Simulation summary

1. SnCa (Cmcm): rSCAN density of states within about 0.2 eV of the Fermi energy 0.434 states/eV per atom
2. Mn5Si3 (P63/mcm), +2% uniaxial strain along [11-20]: GGA-PBE density of states within about 0.4 eV of the Fermi energy 1.160 states/eV per atom
3. SiSn (Pmma), -3% uniaxial strain along [010], other dimensions held: MACE-MPA-0 (machine-learned potential) lowest zone-center optical phonon frequency (negative if imaginary) 65.19 cm^-1
4. HfZrVN3 (P3m1): r2SCAN+rVV10 (remark: doubtful: it includes the strain energy of another functional's geometry) formation enthalpy -1.8 eV atom⁻¹
5. InScO3 (C2/m): MACE-MPA-0 (machine-learned potential) (remark: without LO-TO splitting) ω_max(Γ) 617 cm^-1
6. Li10CdCa (P6/mmm): GGA-PBE volume 22 Å3/atom
7. WZrHfC (P-6m2), -3% uniaxial strain along [0001], other dimensions held: GGA-PBEsol density of states within about 0.2 eV of the Fermi energy 0.846 states/eV per atom, E(ε) − E(0) 13.84 meV atom⁻¹, longitudinal stress in uniaxial tension (+) or compression (−) -9.238 GPa
8. Al4S3Se3 (P2/m), +0.75% uniaxial strain along [100]: PBE+D3(BJ) CBM effective mass 0.29 mₑ
9. ZnMn5O8 (F-43m): GGA-PBEsol formation enthalpy -1.6 eV atom⁻¹
10. Ga2SrP2 (P63/mmc): r²SCAN bulk modulus B 68 GPa
11. VThB4 (Cmmm): r2SCAN+rVV10 calculated VBM–CBM gap 0.0 eV
12. CuZnSe2 (R3m): PW91 density of states within about 0.2 eV of the Fermi energy 0.493 states/eV per atom, ⟨vF⟩ 4.424 10⁵ m/s
13. Pb2TiSnO6 (P4/mmm): PW91 (remark: doubtful: it includes the strain energy of another functional's geometry) formation enthalpy -1.8 eV atom⁻¹
14. AgNiSi4 (P4/mmm), -3% biaxial strain in the (001) plane: SevenNet-0 (machine-learned potential) E(ε) − E(0) 7.620 meV atom⁻¹, average in-plane normal stress (+ tensile, − compressive) -2.611 GPa
15. TiSe2 (titanium(IV) selenide) (P-3m1), on the lattice of SnSe2: GGA-PBEsol (remark: doubtful) density of states within about 0.2 eV of the Fermi energy 0.306 states/eV per atom
16. Ag3Mn2La (P6/mmm): GGA-PBEsol density ρ 8.256 g/cc, mean nearest-neighbour distance 2.791 Å, unit-cell parameter a 5.491 Å, c-axis lattice parameter 4.409 Å, mean distance between the silver site and the 8 closest atoms 2.730 Å
17. AlWNbC (P-6m2), at 8 GPa: GGA-PBEsol unit-cell parameter a 3.003 Å, c-axis lattice parameter 13.50 Å, density ρ 9.943 g/cc, mean nearest-neighbour distance 2.277 Å, mean distance between the niobium site and the 3 closest atoms 2.148 Å
18. SnZn2GeO6 (R3), +3% uniaxial strain along [0001]: GGA-PBEsol avg. transverse strain εT -0.717 %
19. In4PAs3 (Cm): rSCAN (remark: doubtful: the gap is so narrow that the bands may be inverted) CBM effective mass 0.02 mₑ
20. WHfO5 (Pmc21): GGA-PBEsol calculated VBM–CBM gap 0.7 eV
21. TiNiSi2 (P4/mmm): GGA-PBEsol (remark: without LO-TO splitting) ω_max(Γ) 411 cm^-1
22. NbSrO3 (Imma): AM05 (remark: doubtful: it includes the strain energy of another functional's geometry) formation enthalpy -2.8 eV atom⁻¹
23. Ni5La3Ge (Imma): GGA-PBE largest atomic spin magnetic moment 0.000 μ_B
24. marcasite-type ruthenium diarsenide, +0.8% biaxial strain in the (001) plane: MS2 E(ε) − E(0) 2.805 meV atom⁻¹, average in-plane normal stress (+ tensile, − compressive) 3.383 GPa
25. Fe2CoNi (P4/mmm), at 7.5 GPa: SCAN density of states within about 0.4 eV of the Fermi energy 0.799 states/eV per atom, spin polarization P close to the Fermi level -67.19 %, largest atomic spin magnetic moment 2.925 μ_B
26. Nb7ZrN8 (Pmmm): PET-OMAD-S (machine-learned potential) formation enthalpy -1.3 eV atom⁻¹
27. Hf3CdO4H6 (Fm-3m), at 12 GPa: GGA-PBEsol unit-cell parameter a 10.05 Å, density ρ 9.383 g/cc, mean nearest-neighbour distance 1.985 Å, mean distance between the cadmium site and the 4 closest atoms 2.154 Å
28. SnGe2Te3 (I4/mmm): GGA-PBEsol (remark: without LO-TO splitting) ω_max(Γ) 117 cm^-1
29. SnCs2ICl5 (I4mm), +3% biaxial strain in the (100) plane: PET-MAD-S 1.6 (machine-learned potential) E(ε) − E(0) 3.916 meV atom⁻¹, average in-plane normal stress (+ tensile, − compressive) 0.584 GPa
30. ZnCdMg2Se4 (Pm), +1% uniaxial strain along [100]: GGA-PBE calculated VBM–CBM gap 1.4 eV
31. SnO (tin(II) oxide) (Fm-3m): CHGNet 0.3.0 (machine-learned potential) volume 17 Å3/atom; vs experiment: SnO (P4/nmm): volume = 17.48 Å³/atom (diffraction)
32. AlGa2InO6 (R3), -4.5% biaxial strain in the (0001) plane: GGA-PBEsol reciprocal of the direction-averaged inverse hole effective mass 1.691 mₑ, E(ε) − E(0) 61.34 meV atom⁻¹, average in-plane normal stress (+ tensile, − compressive) -22.22 GPa